| Crystal | Symmetry | System | experimental value | Method | Remark | Highest zone-center phonon frequency [cm-1] |
|---|---|---|---|---|---|---|
| WMo$_{3}$ intermetallic | Cmmm | uniaxial strain ε = -3% along [010] | - | r²SCAN | without LO-TO splitting | 266 |
| InGaTe2 | I222 | -4.5% biaxial strain in the (001) plane, other dimensions held | - | PET-MAD-S 1.6 (machine-learned potential) | without LO-TO splitting | 219 |
| Pd2Pt3 | R-3m | - | - | EAM (force field) | without LO-TO splitting | 188 |
| Co$_{2}$OS | P$\bar{6}$m2 | external pressure of 5 GPa | - | GGA-PBEsol | without LO-TO splitting | 445 |
| indium gallium sulfide InGaS$_{2}$ | - | sheet, lattice parameters set to InGaSe$_{2}$ values | - | PET-OMat-S (machine-learned potential) | without LO-TO splitting | 273 |
| zinc-blende MgTe | - | - | MgTe (phase not stated): zone-centre TO phonon = 235 cm⁻¹ (300 K, Raman spectroscopy) | r²SCAN | without LO-TO splitting | 239 |
| MgAl intermetallic | R$\bar{3}$m | uniaxial strain ε = -2% along [1$\bar{1}$00] | - | MEAM (force field) | without LO-TO splitting | 293 |
| TiTaAl$_{6}$ intermetallic | P4/mmm | - | - | EAM (force field) | without LO-TO splitting | 290 |
| cesium rubidium hydride CsRbH$_{2}$ | P4/mmm | - | - | PBE+SOC | without LO-TO splitting | 552 |
| Ni$_{2}$AsSb | P$\bar{6}$m2 | external pressure of 8 GPa | - | MACE-MPA-0 (machine-learned potential) | without LO-TO splitting | 306 |
| Pd$_{3}$P$_{2}$S$_{8}$ | P$\bar{3}$m1 | -0.5% equibiaxial strain in (0001) | unstrained Pd3P2S8 (P-3m1): highest zone-centre phonon = 720 cm⁻¹ (Raman) | PBE+D3(BJ) | without LO-TO splitting | 701 |
| barium zirconium lead oxide Ba$_{2}$ZrPbO$_{6}$ | Fm$\bar{3}$m | -2% equibiaxial strain in (111) | - | GGA-PBEsol | without LO-TO splitting | 776 |